1. cubic HgCr2Se4 (Fd-3m, No. 227): optB88-vdW volume 23.0 Å³ per atom
2. monoclinic TeCl4 (C2/c, No. 15): optB86b-vdW volume 29.3 Å³ per atom [measured: volume = 30.23 Å³/atom (diffraction)]
3. hexagonal Sc5Ga3 (P6_3/mcm, No. 193): optB88-vdW volume 20.8 Å³ per atom
4. monoclinic KLuW2O8 (C2/c, No. 15): PBE0 volume 13.0 Å³ per atom [measured: volume = 12.78 Å³/atom (293 K, diffraction)]